Computed values

* tetragonal HfTiSi2O8 (space group #119), +2.4% biaxial strain parallel to (001), zero out-of-plane strain: HSEsol theoretical band gap 3.80 eV
* GeAs2S2Te2 (space group Cm), on the lattice of GeSb2S2Te2: HSE theoretical band gap 0.36 eV
* trigonal In3NPAs (space group #156), under uniaxial strain of +1.5% in the [0001] direction, other dimensions fixed: GGA-PBEsol theoretical band gap 0.00 eV
* tetragonal SrPbSnTiO6 (space group #82), (100)-plane biaxial strain: +1.5%: HSE theoretical band gap 4.08 eV
* orthorhombic HfZrSi4 (space group #51), +1% biaxial strain parallel to (010), zero out-of-plane strain: GGA-PBEsol theoretical band gap 0.00 eV
* cubic barium titanate (space group #221), (110)-plane biaxial strain: -0.75%: GGA-PBEsol theoretical band gap 1.71 eV [experiment: unstrained BaTiO3 (Pm-3m): band gap 3.41 eV (thermal gap from high-temperature equilibrium conductivity (above 600 C), conductivity minimum vs PO2)]
* rhombohedral TiHfCO (space group #160): TPSS theoretical band gap 0.00 eV
* trigonal VSnSe4 (space group #164), (0001)-plane biaxial strain: +2.25%: r²SCAN+rVV10 theoretical band gap 0.00 eV
* rhombohedral cesium hexafluoroniobate (space group #148): PBE0 theoretical band gap 8.22 eV
* trigonal SbB2N3 (space group #156), at the lattice parameters of AlB2N3: WC theoretical band gap 0.00 eV
* cubic magnesium germanide, P = 3 GPa: HSE theoretical band gap 0.49 eV [experiment: Mg2Ge (Fm-3m) at ambient pressure: band gap 0.54 eV (polycrystal)]
* hexagonal WMoS2Te2 (space group #187), P = 2 GPa: GGA-PBEsol (remark: doubtful: the gap is so narrow that the bands may be crossed or inverted) theoretical band gap 0.06 eV
* hexagonal PbZnS2 (space group #187): HSE theoretical band gap 0.79 eV
* rutile germanium dioxide: GGA-PBE theoretical band gap 1.66 eV [experiment: band gap 4.68 eV (rutile)]
* cubic NaScHfTiO6 (space group #216): HSE theoretical band gap 2.45 eV
* trigonal AlBN2 (space group #156), under uniaxial strain of +2.4% in the [0001] direction, other dimensions fixed: PBE0@PBE theoretical band gap 5.93 eV
* CuAl2-type chromium diantimonide (space group #140), opposite spins on successive (110) layers: revTPSS theoretical band gap 0.00 eV [experiment: CrSb2 (marcasite, Pnnm): band gap 0.07 eV]
* Al4Sb3P (space group P-43m), on the lattice of Al4As3P: B3LYP theoretical band gap 1.79 eV
* HfNbN2 (space group P4/mmm): rVV10 theoretical band gap 0.00 eV
* hexagonal magnesium oxide (space group #186), at the lattice parameters of ZnO: HSE theoretical band gap 5.06 eV [experiment: unstrained MgO (Fm-3m): band gap 7.8 eV]
* Fe2SbTe (space group P-6m2), -0.8% uniaxial strain along [0001]: GGA-PBEsol theoretical band gap 0.00 eV
* monoclinic Cd3ZnSSe3 (space group #8), (001)-plane biaxial strain: +2%: HSE06@PBE theoretical band gap 1.46 eV
* hexagonal Ge3Si (space group #187), [0001] axis strained uniaxially by +1.5%: GFN1-xTB (tight binding) theoretical band gap 0.19 eV
* LaNbO4 (space group I41/a): r²SCANh (remark: doubtful: the step to a band edge, which was taken from another method's bands, may not hold here) theoretical band gap 5.50 eV [experiment: LaNbO4 (monoclinic fergusonite, C2/c): band gap 4.35 eV (powder, UV-vis diffuse reflectance)]